Calculated properties

[revPBE] cubic potassium fluoride (KF) (Fm-3m) (remark: without LO-TO splitting): highest zone-center phonon = 141 cm⁻¹; vs experiment: highest zone-centre phonon 185.8 cm⁻¹
[vdW-DF-cx] monoclinic AsCs₃Nb₂Se₁₁ (Cc): lattice constant a = 15.079 Å, lattice constant b = 13.718 Å, lattice constant c = 10.116 Å, cell angle β = 97.69 degrees
[DFT (LDA)] monoclinic strontium gallate (SrGa₂O₄) (P2₁/c) (remark: of the electrons alone, at long wavelengths): refractive index = 1.86, birefringence = 0.0430
[r²SCANh] rhombohedral dithallium oxide (Tl₂O) (R-3m): formation energy = -0.64 eV per atom; vs experiment: formation enthalpy -178.7 kJ/mol (298 K)
[PET-OMat (a learned potential that was trained on PBE), at its own relaxed structure and not DFT's] LiNO3 (R-3c): volume = 10.0 Å³ per atom
[hybrid DFT (HSE06)] zinc-blende GaP (F-43m): volume = 20.4 Å³ per atom; vs experiment: volume 20.24 Å³/atom (diffraction)
[r²SCANh] C15 TaCo2 (Fd-3m): magnetic moment = 1.11 μB per atom
[PBE0] eta′-Cu₆Sn₅: elastic constant C33 = 151 GPa, elastic constant C44 = 49.3 GPa, elastic constant C66 = 54.5 GPa
[revPBE+D3] BaV6O11 (P63/mmc): volume = 10.7 Å³ per atom
[optB88-vdW] L12 In₃Yb: lattice constant a = 4.648 Å; vs experiment: a = 4.611 Å (diffraction)
[HSEsol] cubic Pt₃Tm (Pm-3m) (remark: 4f moments left out): magnetic moment = 0.06 μB per atom
[r²SCANh] wolframite-type indium orthotantalate: calculated least direct gap = 5.37 eV